Calculated properties

[DFT (r2SCAN)] L12 Al3Sc: shear modulus = 80 GPa, Young's modulus = 186 GPa; vs experiment: shear modulus = 68 GPa, Young's modulus = 166 GPa (295 K)
[DFT (r2SCAN)] trigonal Cu11As (P-3m1), (10-11) surface: surface energy = 1.4 J/m2
[DFT (r2SCAN)] monoclinic Li29Zn2O(CN2)15(NH2) (Cm): bulk modulus = 49 GPa
[DFT (r2SCAN)] trigonal MoTaN2 (P3m1), (10-10) surface: surface energy = 2.5 J/m2
[DFT (r2SCAN)] tetragonal Mg4CuO5 (I4/mmm) (remark: the magnetic order is undecided): net moment = 0.1 μB/atom
[r²SCAN+rVV10] Na2Ba3HgPo2Te2 (R-3m): volume = 38 Å³/atom
[DFT (r2SCAN)] tetragonal Bi4HgNb8Ta14 (P4/mmm): net moment = 0.0 μB/atom
[DFT (r2SCAN)] tetragonal PtPd2Nb (I-4m2): shear modulus = 98 GPa, Young's modulus = 259 GPa